[r²SCANh] NaLi2H3 in Immm: calculated smallest direct gap = 4.55 eV, ρ = 1.08 g/cm³
[HSE06 hybrid DFT] Li3AgMoO5 in Cc: calculated smallest direct gap = 3.16 eV
[HSE06 hybrid DFT] Li3In3W2O12 in R3: calculated smallest direct gap = 4.54 eV
[HSE06 hybrid DFT] Tl2CdSnSe4 in I-42m: calculated smallest direct gap = 1.11 eV; vs lab value: band gap = 1.32 eV (300 K, optical absorption)
[HSE06 hybrid DFT] strontium thiogallate in Cccm: calculated smallest direct gap = 3.94 eV
[DFT (PBEsol)] LiIr(SO4)2 in C2/m: calculated smallest direct gap = 1.65 eV, calculated band gap including spin-orbit coupling = 1.64 eV
[HSE06 hybrid DFT] tin tetrachloride in P-43m: calculated smallest direct gap = 4.11 eV
[r²SCAN+rVV10] Ra2SrBr6 in P-6: calculated smallest direct gap = 4.48 eV
[HSE06 hybrid DFT] Lu2MgSe4 in Fd-3m: calculated smallest direct gap = 2.27 eV
[HSE06 hybrid DFT] Hg2GeF6 in P-1: calculated smallest direct gap = 4.08 eV
[HSE06+D3] NbO2I in P21/m: calculated smallest direct gap = 2.03 eV, ρ = 5.64 g/cm³, energy above the convex hull of competing phases = -32 meV per atom
[HSE06 hybrid DFT] aluminum arsenate in I-4: calculated smallest direct gap = 6.69 eV
[HSE06 hybrid DFT] Bi4SnS7 in P-3m1: calculated smallest direct gap = 1.09 eV
[HSE06 hybrid DFT] MoO3 in Cmcm: calculated smallest direct gap = 2.75 eV; vs lab value: MoO3 (orthorhombic alpha-MoO3, Pnma): smallest direct gap = 3.2 eV (nanostructure, diffuse reflectance spectroscopy)
[HSE06 hybrid DFT] cesium hafnium chloride in P-3m1: calculated smallest direct gap = 5.55 eV; vs lab value: Cs2HfCl6 (Fm-3m): optical gap = 5.6 eV (powder, photoluminescence excitation maximum of the intrinsic 375 nm emission)
[HSE06 hybrid DFT] palladium tetrafluoride in Fdd2: calculated smallest direct gap = 2.98 eV